When BiSbTe₃ (No. 62) is calculated with PBEsol, the average volume per atom is 32.5 Å3/atom.

When SrCaZr₂O₆ (No. 123) is calculated with SevenNet-l3i5 (machine-learned potential) (remark: without LO-TO splitting), the maximum zone-center phonon frequency (no LO-TO splitting) is 818 cm^-1.

We ran r²SCAN on In₃As₂Sb (No. 1) (+1.5% isotropic strain within the (010) plane) and found that its strain energy per atom is 4.378 meV/atom and its average in-plane stress (tensile positive) is 1.519 GPa.

When 4H-SiC (No. 186) (+1.5% isotropic strain within the (0001) plane) is calculated with vdW-DF-C09, the strain energy per atom is 8.512 meV/atom and the average in-plane stress (tensile positive) is 8.248 GPa.

We ran HSE06 on VMoSe₃S (No. 156) and found that its highest spin moment of any atom is 1.131 μB.

When tetragonal rutile SnO₂ is calculated with GW (G₀W₀@PBE), the calculated VBM–CBM gap is 2.43 eV. Measurements on it find a band gap of 3.8 eV (rutile, powder, UV-vis-NIR diffuse reflectance).

We ran PBEsol on HfZrSn₂Se₈ (No. 5) and found that its minimum first-shell coordination distance d_min of Sn is 2.551 Å and its maximum first-shell Sn–neighbour separation r_max is 2.555 Å.

When zinc-blende ZnTe is calculated with PBEsol, the Poisson's ratio from the Hill-averaged bulk and shear moduli is 0.292, the polycrystalline longitudinal sound velocity is 3.801 km/s, the shear sound speed (polycrystalline) is 2.060 km/s and the Debye temperature derived from elastic moduli is 225.4 K. When it is measured, the Poisson's ratio is 0.3 (isotropic average of measured elastic constants), the longitudinal speed of sound is 3.8 km/s (298 K) and the Debye temperature is 223 K (zincblende, from elastic constants, low-temperature limit).